DFT results

DFT (PBE) gives the GeSiO₄ (010) surface in Cmmm (d_slab = 9.2 Å) an ionization potential of 7.69 eV.

HSE06@PBE predicts that a thin (100)-oriented layer of zirconium dioxide (~8 Å thick, outermost O replaced by Se) (remark: doubtful: the cells may differ in a second way, such as a distortion that only some of them made, so their differences needn't come from the stated change) has an ionization potential of 6.94 eV.

DFT (PBE) gives the (11-20) surface of CsVBr3 in P63/mmc (14.9 Å film) (remark: not the ground state) an ionization potential of 2.92 eV.

DFT-LDA gives the (100) surface of GaAl2As3 in Imm2 (4.1 Å film) an ionization potential of 5.59 eV.

PBE+D3(BJ) gives a 2D form of Zr₂Se₃S in Cm (2L) an ionization potential of 5.62 eV.

revPBE predicts that the Pb₄Se₃Te (100) surface in C2/m (d_slab = 14.3 Å) (remark: doubtful: the cells may differ in a second way, such as a distortion that only some of them made, so their differences needn't come from the stated change) has an ionization potential of 5.07 eV.

r²SCAN+D4 predicts that a 2D form of arsenic selenide in C2/m (2L) has an ionization potential of 5.31 eV.

DFT (PBE) predicts that a 2D form of Sn₃S₅Se in R3 (1L nanosheet) (remark: doubtful) has an ionization potential of 6.64 eV.

HSEsol predicts that the (100) surface of rutile TiO2 in P42/mnm (9.2 Å film) has an ionization potential of 8.82 eV. In experiments on TiO2 (P42/mnm), the ionisation energy is 8 eV ((110) face).

HSE06@PBE predicts that the tetragonal germania (001) surface (d_slab = 7.3 Å) has an ionization potential of 8.48 eV.

DFT (PBEsol) predicts that the B3 aluminum arsenide (110) surface (d_slab = 6.0 Å) has an ionization potential of 5.38 eV. When AlAs (F-43m) is measured, the ionisation energy is 6 eV.

DFT (PBEsol) predicts that the Hg₂Mg₃S₄Se (11-20) surface in R3m (d_slab = 4.1 Å) has an ionization potential of 5.82 eV.

HSE06 hybrid DFT predicts that a 2D form of In₄Te₂SeS in Cm (1L nanosheet) (remark: doubtful) has an ionization potential of 5.61 eV.

rSCAN predicts that the antifluorite magnesium germanide (111) surface (d_slab = 7.4 Å) has an ionization potential of 3.52 eV.

DFT (PBEsol) predicts that the SnSiC₂ (11-20) surface in P3m1 (d_slab = 6.7 Å) has an ionization potential of 4.99 eV.

r²SCAN+D3(BJ) predicts that a 2D form of Bi₂Sb₂Se₃Te₃ in Pm (1L nanosheet) (remark: doubtful) has an ionization potential of 5.28 eV.

DFT (PBEsol) predicts that a 2D form of GeCrTe₃ has an ionization potential of 4.87 eV.

r2SCAN meta-GGA predicts that the BaAgAs (11-20) surface in P6₃/mmc (d_slab = 4.5 Å) has an ionization potential of 3.44 eV.

DFT-LDA predicts that the Al₂CTe (11-20) surface in R3m (d_slab = 10.8 Å) has an ionization potential of 4.59 eV.

rVV10 predicts that a sheet of SnGeBi4Te8 in P-1 (1 layer) has an ionization potential of 5.16 eV.

r2SCAN meta-GGA predicts that a sheet of NiPS3 in C2/m (2 layers) (remark: not the ground state) has an ionization potential of 5.62 eV. In experiments on NiPS3 (C2/m), the ionisation energy is 6.2 eV (UV photoelectron spectroscopy).

PBE+D3(BJ) predicts that a sheet of InGaSe2 in Cm (2 layers) (remark: doubtful) has an ionization potential of 5.61 eV.

r²SCAN+D3(BJ) gives a sheet of rhombohedral Sb2Se3 in R-3m (2 layers) an ionization potential of 5.34 eV. In the lab, Sb2Se3 (orthorhombic, Pbnm setting, Pnma) shows an ionisation energy of 5.13 eV ((100) face, XPS valence band edge and secondary electron cut-off).

rSCAN predicts that the (11-20) surface of BiSb in R3m (13.3 Å film) has an ionization potential of 4.62 eV.

r2SCAN meta-GGA gives the B₄N₃P (11-20) surface in P3m1 (d_slab = 5.4 Å) an ionization potential of 5.30 eV.

DFT (PBEsol) gives a (100)-oriented surface of cassiterite (tin dioxide) (d_slab = 4.8 Å) an ionization potential of 8.07 eV. As measured, SnO2 (rutile, P42/mnm) has an ionisation energy of 8.5 eV.

DFT (PBE) gives the (111) surface of antifluorite K2PtCl6 in Fm-3m (11.5 Å film) an ionization potential of 6.70 eV.

r²SCAN+rVV10 predicts that a sheet of HfSnS2Se2 in P2/m (1 layer) has an ionization potential of 6.48 eV.

revPBE+D3(BJ) predicts that a 2D form of BiSbSeTe₂ in R3m (1L nanosheet) has an ionization potential of 5.09 eV.

PBE+D3(BJ) predicts that a 2D form of Ga₂TeSe has an ionization potential of 5.51 eV.

DFT (PBEsol) predicts that a 2D form of α-lead(II) oxide (3L) has an ionization potential of 4.24 eV.

PBEsol+D3(BJ) gives a sheet of rhombohedral Bi2Te3 in R-3m (2 layers) an ionization potential of 5.17 eV. In experiments on Bi2Te3 (R-3m), the ionisation energy is 5.3 eV (photoemission threshold).